Sr2BN2I [R-3m] / r²SCAN / lowest optical phonon frequency at Γ (imaginary shown as negative): 50.20 cm^-1 / κl,avg (300 K): 4.699 W/m·K / κL (⊥ c, 300 K): 5.852 W/m·K / c-axis κ_lat at room temperature: 2.392 W/m·K / directionally averaged lattice thermal conductivity at room temperature without isotope scattering: 4.721 W/m·K
V₂Se₃Te [P6̄m2] / HSE06+D3(BJ) / cell volume per atom: 20.0 Å³ per atom
Al5P2As2Sb [R3m] / r²SCAN / ΔEf: -0.56 eV atom⁻¹
Mg2ScSn [P4/mmm] / BEEF-vdW / cell volume per atom: 22.0 Å³ per atom
chalcostibite CuSbS2 [Pnma] / rVV10 (remark: without LO-TO splitting) / highest optical phonon frequency at Γ: 316 cm^-1 [measured: CuSbS2 (chalcostibite, Pnma): highest zone-centre phonon = 335 cm⁻¹ (film, Raman)]
Ta4CoSi [I422], +1.6% uniaxial strain along [110] / r²SCAN / lowest optical phonon frequency at Γ (imaginary shown as negative): 92.26 cm^-1
ZnCdBr₄ (zinc cadmium bromide) [P222₁] / GGA-PBEsol (remark: without LO-TO splitting) / highest optical phonon frequency at Γ: 222 cm^-1
GaAl3As2PSb [Cm] / mBEEF (remark: doubtful: the cell isn't fully relaxed) / ΔEf: -0.49 eV atom⁻¹
TiPtCu [P4/nmm], on the lattice of TiPtAu / LDA (VWN) / D(E) averaged from about 0.2 eV below to about 0.2 eV above EF: 0.458 states/eV per atom
FrKBrCl [P2/m] / PET-MAD-S 1.6 (machine-learned potential) / transverse acoustic velocity vT in polycrystalline form: 1.303 km s⁻¹ / Debye temperature (elastic): 125.6 K
SrPtSb-type BaPtAs / r2SCAN-L / D(E) averaged from about 0.2 eV below to about 0.2 eV above EF: 0.721 states/eV per atom / average vF: 4.006 10⁵ m/s
TiNi2In [Fm-3m] / GGA-PBEsol / compression modulus: 166 GPa
HgSnF₆ (mercury tin fluoride) [R3̄] / AM05 / ΔEf: -2.21 eV atom⁻¹
MgAsPN₄ [Cc] / GGA-PBEsol / Hill shear modulus: 55.62 GPa / polycrystalline Young's modulus (Hill): 139.6 GPa / Poisson's ratio (Voigt–Reuss–Hill average): 0.255 / aggregate compressional wave velocity VP: 6.910 km s⁻¹ / transverse acoustic velocity vT in polycrystalline form: 3.966 km s⁻¹
IrInS (iridium indium sulfide) [Pmn2₁] / PET-OMat-S (machine-learned potential) / Hill shear modulus: 51.53 GPa / polycrystalline Young's modulus (Hill): 131.9 GPa / Poisson's ratio (Voigt–Reuss–Hill average): 0.280 / aggregate compressional wave velocity VP: 4.136 km s⁻¹ / transverse acoustic velocity vT in polycrystalline form: 2.286 km s⁻¹ / Debye temperature (elastic): 284.0 K
SnPtS₂Se₂ [C2/m] / optB88-vdW / computed band gap Eg: 0.31 eV